DFT results

When hafnon (HfSiO₄) (+3% equibiaxial strain in (001), other strain components zero) is calculated with LDA, the calculated smallest direct gap is 5.361 eV.
When Mg₂Hg₂SSe₃ (space group P3m1) is calculated with HISS+SOC, the calculated smallest direct gap is 1.275 eV and the hole mass (harmonic mean over directions) is 0.314 m_e.
When CuMn₂InS₄ (space group I4̄2m) is calculated with PBEsol, the calculated smallest direct gap is 1.071 eV.
We ran r2SCAN on SrAl₂C₂ (space group P3̄m1) (+2.4% equibiaxial strain in (0001), other strain components zero) and found that its calculated smallest direct gap is 1.720 eV.
We ran MS0 on Na₂In₂S₃Se (space group C2) and found that its calculated smallest direct gap is 2.490 eV. Experimentally, NaInS1.5Se0.5 (alloy, R-3m) has a band gap of 2.89 eV (optical reflectance).
We ran r2SCAN on rhombohedral Ba₂BiTaO₆ (biaxial ε_∥ = -2%, (101̄0) plane) (remark: doubtful: the cells may differ in a second way, such as a distortion that only some of them made, so their differences needn't come from the stated change) and found that its calculated smallest direct gap is 2.641 eV. When Ba2BiTaO6 (R-3) is measured, the band gap is 3.2 eV (film, 40 nm, optical absorption).
When NaRb₂TlCl₆ (space group R3̄) is calculated with SG4, the calculated smallest direct gap is 2.221 eV.
When Mg₂HfZrN₄ (space group P2/m) (+3.6% equibiaxial strain in (010), other strain components zero) is calculated with HSE06, the calculated smallest direct gap is 2.070 eV.
When ullmannite-type IrBiTe is calculated with HSE06, the calculated smallest direct gap is 1.286 eV.
When Mg2ZnO3 (space group I4/mmm) (+0.8% uniaxial strain along [001]) is calculated with PBEsol, the calculated smallest direct gap is 3.316 eV.
When Rb4KH5 (space group R-3m) (-2% biaxial strain in the (0001) plane) is calculated with HSE06, the calculated smallest direct gap is 3.974 eV.
When rutile GeO2 (space group P42/mnm) (+2.4% uniaxial strain along [110]) is calculated with revM11, the calculated smallest direct gap is 9.509 eV. As measured, unstrained GeO2 (rutile, P42/mnm) has a band gap of 4.6 eV.
When Zr₂SiGeO₈ (space group I4̄m2) (biaxial ε_∥ = +1%, (110) plane) is calculated with r²SCANh, the calculated smallest direct gap is 6.365 eV.
We ran HSE03 on BeZnGeSiAs₄ (space group I4̄) and found that its calculated smallest direct gap is 1.670 eV.
When Ba2In2O5 (space group Ima2) (+1.2% uniaxial strain along [100]) is calculated with HSE06, the calculated smallest direct gap is 2.141 eV. Measurements on Ba2In2O5 (Ima2) find an optical gap of 2.94 eV (at an unstated temperature, by diffuse reflectance spectroscopy, on a polycrystal).
When Sn₄SiS₄Se₆ (space group P3m1) is calculated with r²SCAN0, the calculated smallest direct gap is 2.350 eV.
When Hg₂Ge₂P₃Sb (space group C2) (in the Hg₂Ge₂P₃As lattice) is calculated with HSEsol, the calculated smallest direct gap is 0.669 eV.
We ran mTASK on NaTaO₂ (space group P6₃/mmc) and found that its calculated smallest direct gap is 2.382 eV.
When ReAlGe (space group P4/nmm) is calculated with GW (G0W0@r²SCAN), the calculated smallest direct gap is 0.842 eV.
We ran HSE06 on Sn5SSe2Te2 (space group I4mm) (on the lattice of Pb5SSe2Te2) and found that its calculated smallest direct gap is 0.602 eV.
We ran LDA on Cd₂HgZnTe₄ (space group Amm2) (remark: doubtful: the gap is so narrow that the bands may be crossed or inverted) and found that its calculated smallest direct gap is 0.081 eV.
When α-GeTe (at a pressure of 1 GPa) is calculated with r2SCAN, the calculated smallest direct gap is 0.735 eV.
When Mg₂HgZnS₄ (space group P4̄m2) is calculated with HSE06, the calculated smallest direct gap is 2.653 eV and the hole mass (harmonic mean over directions) is 0.584 m_e.
When Tl₂CdGeS₄ (space group I4̄2m) is calculated with PBEsol, the calculated smallest direct gap is 0.724 eV.